Calculated properties

crystal  space group  system  measured  method  result
Ta3MoC4  R-3m  -  -  PBEsol  lowest optical phonon at the zone centre (negative if imaginary) 86.44 cm⁻¹
AgC2N3  Pnma  at 8 GPa  AgC2N3 (Pnma) at ambient pressure: volume = 14.53 Å³/atom (diffraction)  PBEsol  volume 11.3 Å³/atom
Y4AlIn3O12  P-1  -  -  G0W0+BSE  refractive index at 589 nm with excitons 2.102
Pb3Zn3S2Se4  Cm  -  -  PBEsol  mean electron mass 0.43 m_e
CuAlSiTe4  I-4  -  -  PBEsol  hole mass (harmonic mean over directions) 0.269 m_e; shear modulus (Hill average) 20.34 GPa; Young's modulus (Hill average) 51.37 GPa; elastic constant C11 54.99 GPa; elastic constant C12 18.73 GPa
Y3Sc3In2N8  P2/m  -  -  DD-RSH-CAM  calculated smallest direct gap 1.946 eV
Ba3Sc2ZrO9  P-3m1  -  -  r2SCAN  volume 14.8 Å³/atom
Fe2Cr3O8  R3m  -  -  optB88-vdW  energy of formation -1.94 eV/atom
Nb3CrC3  R3m  +1.5% biaxial strain in the (0001) plane, other dimensions held  -  PBEsol  density of states within about 0.2 eV of the Fermi level 0.340 states/eV per atom; energy relative to the unstrained cell 10.52 meV/atom; mean in-plane stress, positive in tension 9.755 GPa
KInS2  Pna2_1  -  -  r2SCAN  energy of formation -1.13 eV/atom
C3HBrTe3  P2_1/c  at 4 GPa  -  r2SCAN  calculated band gap 0.73 eV
Ta2Nb2MoP5  P-6m2  -1.5% uniaxial strain along [11-20]  -  r2SCAN  volume 15.5 Å³/atom